We ran r2SCAN on MgLi<sub>2</sub>SiSSe<sub>3</sub> (Cm) (remark: doubtful) and found that its mean electron mass is 0.30 m_e.
We ran r2SCAN on Ga<sub>2</sub>Se<sub>2</sub>Te (I4<sub>1</sub>md) (-1% uniaxial strain along [001]) and found that its lattice constant a is 7.354 Å, its lattice constant c is 10.72 Å, its density is 4.870 g/cm³, its mean distance to the nearest neighbour is 2.450 Å, its shortest distance from Se to its first shell of neighbours is 2.419 Å and its longest distance from Se to its first shell of neighbours is 2.473 Å. Experiment gives unstrained Ga2Se2Te (I41md) a = 7.261, c = 10.72 Å (diffraction).
We ran EAM (force field) on CoFe3Cu (P2/m) and found that its elastic Debye temperature is 306.3 K.
We ran PET-OMAD-S+D3(BJ) (machine-learned potential) on PdPtSn2S8 (P-1) and found that its shear modulus (Hill average) is 31.49 GPa, its Young's modulus (Hill average) is 80.46 GPa, its highest zone-centre vibration of the computed cell is 341.3 cm⁻¹, its energy of mixing from PdSnS4 and PtSnS4 in the C2/m structure is 0.607 meV/atom and its Poisson's ratio (Hill average) is 0.278.
When InAlAsBi (P222<sub>1</sub>) is calculated with PBEsol, the shear modulus (Hill average) is 22.75 GPa, the Young's modulus (Hill average) is 59.07 GPa, the Poisson's ratio (Hill average) is 0.298, the longitudinal speed of sound in a polycrystal is 3.650 km/s, the transverse speed of sound in a polycrystal is 1.958 km/s and the elastic Debye temperature is 210.0 K.
When Ca2In (I4/mmm) is calculated with r2SCAN, the density is 3.246 g/cm³, the mean distance to the nearest neighbour is 3.310 Å, the lattice constant a is 3.818 Å and the mean distance from the Ca site to its 12 nearest neighbours is 3.707 Å.
When ZrGa<sub>7</sub> (Fm-3m) is calculated with GAM, the volume is 17.5 Å³/atom.
We ran r2SCAN+D3(BJ) on ordered Mg<sub>0.25</sub>Cd<sub>0.75</sub> (I4/mmm) and found that its volume is 20.7 Å³/atom. Experiment gives Mg0.25Cd0.75 (P63/mmc) a volume of 21.22 Å³/atom (diffraction).